Relaxed structures from a DFT study of Au on Pb's site in PbS (Fm-3m)

They can include metastable forms and reference structures, such as a clean host or a free molecule. Learned potentials proposed many of the starting structures, and made any amorphous part.

A periodic cell (AuPb26S27, net moment 1 μB), relaxed in HSE06:
54
Lattice="8.9129 0 -8.9129 0 8.9129 -8.9129 8.9129 8.9129 0" pbc="T T T"
Pb 8.972 11.865 -14.873
S 11.887 11.91 -14.916
S 14.837 14.848 -14.903
S 9.095 8.912 -14.842
Pb 11.912 14.844 -14.838
Pb 5.783 8.915 -14.691
S 8.9 11.916 -11.952
S 14.851 11.905 -11.954
Pb 5.989 5.928 -11.854
S 8.903 5.904 -11.949
Pb 11.935 5.988 -11.862
S 5.954 8.91 -11.891
S 11.92 8.909 -11.94
Pb 11.925 11.845 -11.867
Pb 5.986 11.908 -11.858
S 11.868 14.831 -11.931
Pb 2.899 8.916 -11.794
Pb 8.931 8.916 -11.821
Pb 8.968 14.908 -11.818
S 14.828 8.912 -9.122
S 8.907 3.096 -8.974
S 5.93 5.902 -8.967
S 11.885 5.905 -8.964
S 3.103 8.909 -8.951
S 9.01 8.911 -9.018
S 5.924 11.924 -8.969
S 11.877 11.909 -8.966
S 8.914 14.721 -8.969
Pb 6.016 2.955 -8.913
Pb 8.964 5.909 -8.904
Pb 2.972 5.994 -8.906
Pb 5.935 8.917 -8.929
Pb 11.826 8.917 -8.909
Pb 2.968 11.837 -8.91
Pb 8.96 11.919 -8.909
Pb 6.025 14.876 -8.906
Au 16.83 8.914 -7.936
S 5.925 2.975 -5.988
S 2.976 5.914 -6.003
S 8.91 5.897 -5.996
Pb 0.064 5.969 -5.959
Pb 3.043 8.917 -6.012
S 5.981 8.914 -5.994
S 11.881 8.912 -5.983
S 8.908 11.92 -6.001
Pb 2.994 2.987 -5.931
Pb 6.007 5.94 -5.94
Pb 8.951 8.913 -5.923
Pb 5.998 11.896 -5.947
S 8.936 8.91 -3.108
S 2.955 2.987 -3.018
S 5.94 5.916 -3.037
Pb 6.043 8.916 -3.04
Pb 0.049 2.922 -2.91

A periodic cell (AuPb26S27, charge +1), relaxed in HSE06:
54
Lattice="8.9129 0 -8.9129 0 8.9129 -8.9129 8.9129 8.9129 0" pbc="T T T"
S 8.935 8.915 -15.432
S 11.884 11.872 -14.861
Pb 14.865 11.912 -14.854
Pb 11.888 14.838 -14.855
S 14.859 14.874 -14.888
Pb 5.939 8.915 -14.847
Pb 5.956 5.932 -11.88
S 8.898 5.963 -11.912
Pb 2.993 8.915 -11.893
S 5.937 8.909 -11.914
Pb 5.957 11.899 -11.879
S 8.903 11.86 -11.9
Pb 11.893 11.911 -11.877
S 14.85 11.864 -11.9
S 11.861 14.873 -11.883
Pb 8.925 3.024 -11.813
Pb 8.948 8.916 -11.807
S 11.817 8.911 -11.828
Pb 8.924 14.806 -11.81
S 15.421 8.909 -8.959
Pb 6.023 3.024 -8.912
Pb 11.825 3.015 -8.91
S 8.912 3.177 -8.915
Pb 8.92 5.905 -8.91
S 5.915 5.964 -8.937
S 11.89 5.962 -8.919
S 2.416 8.916 -8.895
Pb 6.018 8.915 -8.881
S 8.925 8.916 -8.907
Pb 11.828 8.915 -8.932
S 5.926 11.86 -8.932
Pb 8.924 11.925 -8.907
S 11.893 11.863 -8.914
S 8.905 14.644 -8.922
Pb 6.025 14.806 -8.912
Pb 11.816 14.809 -8.91
S 5.951 2.951 -5.97
Pb 8.923 3.015 -6.007
S 2.964 5.958 -5.953
Pb 2.949 8.913 -5.971
S 5.995 8.912 -6.029
Pb 8.905 8.917 -5.994
S 11.868 8.915 -5.952
Pb 8.924 14.81 -6.017
Pb 2.976 2.99 -5.942
Pb 5.952 5.917 -5.941
S 8.909 5.962 -5.936
S 8.915 11.861 -5.932
S 2.953 2.949 -2.966
Pb 2.979 5.919 -2.966
S 5.93 5.952 -2.993
Pb 5.983 8.916 -2.937
S 8.886 8.91 -2.425
Au 8.917 8.907 -0.015

A periodic cell (AuPb26S27, net moment 1 μB), relaxed in HSE06:
54
Lattice="8.9129 0 -8.9129 0 8.9129 -8.9129 8.9129 8.9129 0" pbc="T T T"
S 8.934 8.913 -15.273
Pb 5.98 8.915 -14.877
S 11.88 11.879 -14.865
Pb 11.889 14.847 -14.858
S 14.855 14.866 -14.882
Pb 5.959 5.936 -11.874
Pb 11.885 5.94 -11.869
S 8.899 5.954 -11.915
Pb 2.96 8.916 -11.856
S 5.941 8.909 -11.893
Pb 8.926 8.914 -11.851
Pb 5.961 11.894 -11.873
S 8.902 11.87 -11.91
Pb 11.886 11.891 -11.869
S 14.845 11.873 -11.901
S 11.865 14.866 -11.89
Pb 8.922 2.985 -11.813
S 11.823 8.911 -11.848
Pb 8.92 14.846 -11.817
S 15.25 8.91 -8.952
Pb 6.021 2.984 -8.912
Pb 11.832 2.979 -8.905
S 8.911 3.153 -8.92
Pb 8.923 5.912 -8.909
S 5.917 5.955 -8.934
S 11.891 5.953 -8.923
S 2.573 8.913 -8.899
Pb 5.973 8.914 -8.906
S 8.918 8.913 -8.917
Pb 11.884 8.917 -8.913
S 5.921 11.869 -8.931
Pb 8.927 11.914 -8.905
S 11.895 11.869 -8.92
S 8.905 14.672 -8.925
Pb 6.016 14.846 -8.913
Pb 11.827 14.85 -8.906
S 5.945 2.956 -5.966
Pb 8.928 2.979 -6.001
S 2.964 5.949 -5.955
Pb 2.949 8.915 -5.973
S 5.983 8.911 -6.01
Pb 8.922 8.917 -5.95
S 11.864 8.913 -5.967
Pb 8.927 14.851 -6.006
Pb 2.978 2.983 -5.943
Pb 5.965 5.939 -5.948
S 8.909 5.951 -5.938
Pb 5.965 11.891 -5.947
S 8.912 11.869 -5.934
S 2.954 2.956 -2.974
S 5.929 5.944 -2.991
Pb 5.986 8.915 -2.934
S 8.882 8.91 -2.581
Au 8.914 8.913 -0.01

A periodic cell (AuPb26S27, charge -1), relaxed in DD-RSH-CAM:
54
Lattice="8.9129 0 -8.9129 0 8.9129 -8.9129 8.9129 8.9129 0" pbc="T T T"
Pb 8.97 11.874 -14.864
S 11.875 11.895 -14.918
S 14.822 14.853 -14.896
S 9.089 8.912 -14.844
Pb 11.914 14.836 -14.843
Pb 5.812 8.918 -14.71
S 8.911 5.917 -11.953
S 8.911 11.903 -11.954
Pb 11.937 5.971 -11.856
S 5.932 8.909 -11.912
S 11.908 8.908 -11.95
Pb 11.933 11.864 -11.857
S 14.85 11.895 -11.947
S 11.875 14.841 -11.945
Pb 6.001 5.922 -11.848
Pb 2.913 8.918 -11.791
Pb 8.928 8.915 -11.826
Pb 6.003 11.914 -11.848
Pb 8.97 14.888 -11.807
S 14.82 8.909 -9.12
S 8.901 3.065 -8.967
S 5.919 5.909 -8.967
S 11.88 5.913 -8.979
S 3.106 8.907 -8.954
S 8.997 8.909 -9.019
S 5.917 11.911 -8.965
S 11.88 11.897 -8.978
S 8.9 14.755 -8.97
Pb 6.024 2.967 -8.897
Pb 8.959 5.892 -8.899
Pb 2.967 5.978 -8.903
Pb 5.938 8.916 -8.92
Pb 11.829 8.918 -8.91
Pb 2.963 11.854 -8.903
Pb 8.964 11.935 -8.896
Pb 6.021 14.866 -8.898
Au 16.876 8.915 -7.988
S 5.909 2.97 -5.981
S 2.962 5.925 -6.004
S 8.901 5.91 -5.994
Pb 0.058 5.96 -5.952
Pb 3.029 8.918 -6.015
S 5.979 8.912 -6.007
S 11.895 8.909 -5.97
S 8.901 11.91 -5.993
Pb 3 2.996 -5.928
Pb 6.014 5.936 -5.943
Pb 8.936 8.917 -5.93
Pb 6.013 11.9 -5.942
S 8.937 8.91 -3.119
S 2.964 2.976 -3.032
S 5.938 5.926 -3.034
Pb 6.043 8.92 -3.027
Pb 0.057 2.946 -2.893

A periodic cell (AuPb26S27, net moment 1 μB), relaxed in DD-RSH-CAM:
54
Lattice="8.9129 0 -8.9129 0 8.9129 -8.9129 8.9129 8.9129 0" pbc="T T T"
Pb 8.959 11.856 -14.863
S 11.88 11.912 -14.909
S 14.838 14.842 -14.903
S 9.102 8.91 -14.842
Pb 11.918 14.847 -14.844
Pb 5.811 8.917 -14.705
S 8.905 11.916 -11.951
Pb 5.999 5.936 -11.86
S 8.905 5.905 -11.947
Pb 11.923 5.983 -11.857
S 5.939 8.909 -11.901
S 11.919 8.91 -11.947
Pb 11.918 11.849 -11.863
Pb 5.99 11.895 -11.868
S 14.842 11.912 -11.945
S 11.871 14.83 -11.933
Pb 2.906 8.917 -11.783
Pb 8.919 8.912 -11.829
Pb 8.966 14.9 -11.816
S 14.834 8.914 -9.116
S 8.905 3.087 -8.969
S 5.93 5.899 -8.974
S 11.884 5.9 -8.966
S 3.094 8.911 -8.951
S 9.002 8.91 -9.013
S 5.922 11.926 -8.976
S 11.878 11.916 -8.966
S 8.913 14.733 -8.962
Pb 6.008 2.953 -8.906
Pb 8.961 5.91 -8.911
Pb 2.973 5.996 -8.904
Pb 5.93 8.914 -8.925
Pb 11.833 8.916 -8.903
Pb 2.963 11.838 -8.912
Pb 8.958 11.916 -8.91
Pb 6.011 14.88 -8.899
Au 16.891 8.915 -7.988
S 5.923 2.981 -5.992
S 2.969 5.911 -5.995
S 8.918 5.894 -5.997
Pb 3.037 8.915 -6.014
S 5.982 8.911 -6.003
S 11.89 8.913 -5.959
S 8.918 11.922 -6.001
Pb 2.999 2.986 -5.934
Pb 6.007 5.946 -5.946
Pb 0.055 5.974 -5.943
Pb 8.935 8.916 -5.924
Pb 6.003 11.887 -5.949
S 8.947 8.912 -3.094
S 2.956 2.988 -3.02
S 5.931 5.909 -3.032
Pb 6.037 8.919 -3.034
Pb 0.046 2.934 -2.909

A periodic cell (AuPb26S27, charge +1), relaxed in DD-RSH-CAM:
54
Lattice="8.9129 0 -8.9129 0 8.9129 -8.9129 8.9129 8.9129 0" pbc="T T T"
S 8.94 8.916 -15.412
S 11.886 11.872 -14.859
Pb 14.867 11.912 -14.856
Pb 11.887 14.839 -14.856
S 14.858 14.877 -14.888
Pb 5.956 5.932 -11.88
S 8.899 5.965 -11.913
Pb 2.993 8.915 -11.891
S 5.941 8.909 -11.911
Pb 5.957 11.898 -11.878
S 8.905 11.859 -11.902
Pb 11.892 11.912 -11.876
S 14.848 11.863 -11.901
S 11.861 14.876 -11.883
Pb 8.923 3.021 -11.813
Pb 8.947 8.916 -11.822
S 11.814 8.911 -11.826
Pb 8.922 14.809 -11.814
S 15.402 8.908 -8.963
Pb 6.022 3.021 -8.913
Pb 11.826 3.013 -8.908
S 8.912 3.169 -8.914
Pb 8.919 5.907 -8.91
S 5.915 5.966 -8.937
S 11.891 5.964 -8.919
S 2.437 8.917 -8.891
Pb 6.003 8.915 -8.881
S 8.926 8.914 -8.907
Pb 11.845 8.915 -8.932
S 5.924 11.858 -8.932
Pb 8.924 11.921 -8.906
S 11.896 11.861 -8.914
S 8.905 14.656 -8.922
Pb 6.021 14.808 -8.914
Pb 11.818 14.812 -8.91
S 5.951 2.948 -5.97
Pb 8.924 3.013 -6.005
S 2.965 5.959 -5.952
Pb 2.957 8.914 -5.964
S 5.997 8.913 -6.031
Pb 8.903 8.916 -5.977
S 11.862 8.915 -5.956
Pb 8.923 14.813 -6.014
Pb 5.939 0.001 -5.937
Pb 2.976 2.99 -5.943
Pb 5.952 5.916 -5.943
S 8.909 5.963 -5.935
S 8.916 11.859 -5.928
S 2.954 2.946 -2.966
Pb 2.978 5.918 -2.965
S 5.928 5.953 -2.994
Pb 5.975 8.915 -2.945
S 8.883 8.908 -2.444
Au 8.917 8.91 -0.015

A periodic cell (AuPb26S27, net moment 1 μB), relaxed in DD-RSH-CAM:
54
Lattice="8.9129 0 -8.9129 0 8.9129 -8.9129 8.9129 8.9129 0" pbc="T T T"
S 8.935 8.913 -15.248
Pb 5.98 8.915 -14.877
S 11.881 11.878 -14.864
Pb 11.888 14.847 -14.859
S 14.854 14.868 -14.881
Pb 5.959 5.937 -11.874
Pb 11.885 5.939 -11.869
S 8.9 5.954 -11.915
Pb 2.96 8.916 -11.856
S 5.941 8.909 -11.892
Pb 8.926 8.915 -11.861
Pb 5.961 11.893 -11.873
S 8.903 11.871 -11.91
Pb 11.886 11.892 -11.868
S 14.844 11.873 -11.902
S 11.865 14.867 -11.89
Pb 8.922 2.984 -11.815
S 11.822 8.911 -11.847
Pb 8.92 14.847 -11.82
S 15.227 8.91 -8.954
Pb 6.019 2.983 -8.912
Pb 11.834 2.979 -8.905
S 8.911 3.142 -8.92
Pb 8.922 5.912 -8.91
S 5.916 5.955 -8.933
S 11.891 5.952 -8.923
S 2.599 8.914 -8.898
Pb 5.963 8.914 -8.906
S 8.918 8.913 -8.917
Pb 11.893 8.917 -8.914
S 5.921 11.87 -8.931
Pb 8.928 11.915 -8.905
S 11.896 11.869 -8.921
S 8.905 14.683 -8.926
Pb 6.013 14.847 -8.914
Pb 11.829 14.851 -8.906
S 5.944 2.954 -5.965
Pb 8.928 2.978 -5.998
S 2.965 5.95 -5.954
Pb 2.953 8.915 -5.97
S 5.984 8.911 -6.011
S 11.862 8.914 -5.969
Pb 8.927 14.851 -6.004
Pb 2.978 2.982 -5.944
Pb 5.964 5.938 -5.948
S 8.908 5.95 -5.938
Pb 8.921 8.917 -5.941
Pb 5.965 11.892 -5.947
S 8.912 11.869 -5.933
S 2.955 2.955 -2.975
S 5.928 5.945 -2.992
Pb 5.981 8.915 -2.938
S 8.88 8.91 -2.604
Au 8.915 8.913 -0.009
